DFT results

formula & symmetry & case & theory & remark & result & experiment \\
\hline
Sr3GaP3 & Cmce & - & r2SCANh & - & calculated least direct gap 1.50 eV; density 3.78 g/cm³; energy above competing phases -51 meV/atom & - \\
NiBeSi & P-3m1 & - & DFT (PBEsol) & - & magnetic moment 0.00 μB/atom & - \\
TlTaS3 & P63mc & - & hybrid DFT (HSE06) & - & calculated band gap 0.54 eV & TlTaS3 (Pnma): optical gap = 0.78 eV (at an unstated temperature) \\
BaCa2Br6 & P21/c & - & hybrid DFT (HSE06) & - & calculated least direct gap 5.50 eV & - \\
CdVI4 & Cm & - & DFT (PBEsol) & the magnetic order is undecided & largest atomic moment 2.56 μB; magnetisation 0.15 T; lead of parallel spins over the best other order 0.0 meV per magnetic atom & - \\
cubic Laves phase CaNi2 & - & compare: unasked & DFT (PBEsol) & - & volume in PBEsol 14.70 Å³ per atom; formation energy in PBEsol -0.179 eV per atom; largest moment on an atom in PBEsol 0.00 μB & - \\
Hf2IrGe & Cmc21 & - & DFT (PBE) & - & formation energy -0.81 eV/atom & - \\
RbGdO2 & R-3m & - & DFT (PBE) & - & magnetic moment 0.00 μB/atom & - \\
YPd3S4 & Pm-3n & - & DFT (r2SCAN) & - & calculated band gap 0.00 eV & - \\
Co2Be7Si2 & P3m1 & - & DFT (PBE) & - & magnetic moment 0.00 μB/atom & - \\
BaAlSiH & P-3m1 & - & DFT (r2SCAN) & - & volume 21.4 Å³/atom & - \\
ST12 Ge & - & - & DFT (PBE) & - & calculated least direct gap 0.28 eV & - \\